Computed values

SCAN+rVV10 gives CaBi₂SnO₆ (R3, rhombohedral) (+1% uniaxial strain parallel to [112̄0]) a volume of 14.6 Å³/atom. hybrid DFT (HSE06) gives PbB₂HfS₆ (R3̄, rhombohedral) a volume of 22.1 Å³/atom. hybrid DFT (HSE06) gives Gd₂N (R3̄m, rhombohedral) a volume of 22.1 Å³/atom. hybrid DFT (HSE06) predicts that Heusler FeCo₂In has a volume of 14.2 Å³/atom. Experimentally, FeCo2In (Fm-3m) has a volume of 11.67 Å³/atom (diffraction). DFT-PBEsol predicts that AgCo₂BO₄ (I4̄2m, tetragonal) (remark: not the ground state) has a volume of 10.1 Å³/atom. WC predicts that ordered Ga₀.₂₅Al₀.₅In₀.₂₅As₀.₅P₀.₂₅Sb₀.₂₅ (Pm, monoclinic) has a volume of 25.0 Å³/atom. DFT (LDA) predicts that ordered Mg₀.₂₅Cd₀.₇₅At₂ (I4̄2m, tetragonal) has a volume of 41.4 Å³/atom. PET-MAD-S 1.6 (machine-learned potential) predicts that ordered K₀.₅Rb₀.₅HF₂ (I422, tetragonal) (at a pressure of 8 GPa) has a volume of 12.2 Å³/atom. PET-OMat-S (machine-learned potential) predicts that ordered W₁.₅Mo₁.₅Ru (P4̄m2, tetragonal) has a volume of 15.6 Å³/atom. hybrid DFT (HSE06) predicts that ordered Cs₀.₂₅Rb₀.₅K₀.₂₅H (Cmmm, orthorhombic) has a volume of 27.4 Å³/atom. PET-OMAD-S (machine-learned potential) gives Pb2Ge3 (R3m) a volume of 29.8 Å³/atom. rSCAN gives Ca₂ScN₃ (Immm, orthorhombic) a volume of 13.7 Å³/atom. hybrid DFT (HSE06) gives Ti₂TaAl₅ (Pmmm, orthorhombic) a volume of 15.9 Å³/atom. HSEsol gives Li₂LaInO₄ (I4̄2m, tetragonal) a volume of 12.1 Å³/atom. r2SCAN+SOC gives Sc₄PtAg₃ (P4/mmm, tetragonal) a volume of 19.3 Å³/atom. LAK predicts that GaAl3N3P (Amm2) (at 15 GPa) has a volume of 11.9 Å³/atom. hybrid DFT (HSE06) predicts that Hf₄PdHg (P4/mmm, tetragonal) has a volume of 20.6 Å³/atom. hybrid DFT (HSE06) predicts that HfTa₃Ga₄Sb₄ (I4mm, tetragonal) has a volume of 19.5 Å³/atom. DFT-PBEsol predicts that K2PtS2 (Immm) has a volume of 23.6 Å³/atom. As measured, K2PtS2 (Immm) has a volume of 23.82 Å³/atom (diffraction). DFT (LDA) predicts that CdSbSe₃ (R3̄, rhombohedral) has a volume of 26.4 Å³/atom. SevenNet-l3i5+D3(BJ) (machine-learned potential) gives InBr₂Cl (C2, monoclinic) a volume of 30.1 Å³/atom. DFT-PBEsol predicts that BaPdHgGa (R3m, rhombohedral) has a volume of 25.2 Å³/atom. hybrid DFT (HSE06) predicts that YHfRuAg (P4mm, tetragonal) has a volume of 20.2 Å³/atom. DFT (r2SCAN) gives CaCd₅As₄ (P3̄m1, trigonal) a volume of 23.7 Å³/atom. DFT-PBEsol gives La₂RhGa (Amm2, orthorhombic) a volume of 24.4 Å³/atom. r2SCAN-L gives ZrPt₈ (I4/mmm, tetragonal) a volume of 16.1 Å³/atom. DFT (r2SCAN) predicts that SrRhGa₆ (P4/mmm, tetragonal) has a volume of 19.1 Å³/atom. MACE-MPA-0 (machine-learned potential) gives ordered Cd₀.₅Zn₀.₅Te (P3m1, trigonal) a volume of 33.2 Å³/atom. PET-MAD-S 1.6 (machine-learned potential) predicts that LiCuGa₂Se₄ (I4̄, tetragonal) has a volume of 22.5 Å³/atom. DFT (LDA) gives NbRhCo₂Ni₂ (Imm2, orthorhombic) (remark: doubtful) a volume of 11.5 Å³/atom. PET-OMAD-S (machine-learned potential) gives ordered AgScS₁.₅Se₀.₅ (C2, monoclinic) a volume of 24.0 Å³/atom. DFT-PBEsol gives cotunnite-type CaH2 (Pnma) a volume of 11.4 Å³/atom. When CaH2 (Pnma) is measured, the volume is 12.25 Å³/atom (150 K, diffraction).